Ge2Cl3F (space group Cm, #8)
functional: HSE06
calculated minimum vertical gap between the valence and conduction bands: 2.30 eV

In2TeSe2 (space group R3m, #160)
functional: HSE06
calculated minimum vertical gap between the valence and conduction bands: 0.35 eV

Ge2P2S (space group Cmc21)
functional: r2SCAN
calculated minimum vertical gap between the valence and conduction bands: 1.76 eV

RbNbO3 (space group R3m)
functional: PBEsol
calculated minimum vertical gap between the valence and conduction bands: 3.23 eV

SrMgSi (space group Pnma, #62)
functional: HSE06
calculated minimum vertical gap between the valence and conduction bands: 0.37 eV

Cs2O (space group P-3m1, #164)
functional: HSE06+D3
calculated minimum vertical gap between the valence and conduction bands: 3.09 eV
density: 5.02 g/cc
energy relative to competing phases: -148 meV/atom
measured: Cs2O (R-3m): smallest direct gap = 2.2 eV (powder, 4.2 K, optical absorption); Cs2O (hexagonal, R-3m): density = 4.65 g/cm³ (298 K)

KNO (space group P21/m, #11)
functional: HSE06
calculated minimum vertical gap between the valence and conduction bands: 5.22 eV

ScOCl (space group Pmmn, #59)
functional: HSE06
calculated minimum vertical gap between the valence and conduction bands: 6.00 eV

BaHI (space group P-6m2)
functional: HSE06
calculated minimum vertical gap between the valence and conduction bands: 4.63 eV

TaO2(ClO2) (space group Pm)
functional: r²SCAN+rVV10
calculated minimum vertical gap between the valence and conduction bands: 2.88 eV

Bi2Te2S (space group R-3m)
functional: HSE06+D3
calculated minimum vertical gap between the valence and conduction bands: 0.44 eV
density: 7.94 g/cc
energy relative to competing phases: -5 meV/atom
measured: band gap = 0.22 eV (polycrystal, from the Seebeck coefficient against temperature), density = 7.3 g/cm³ (tetradymite)

rhombohedral NdAl3(BO3)4
functional: HSE06
remark: 4f levels left out
calculated minimum vertical gap between the valence and conduction bands: 7.23 eV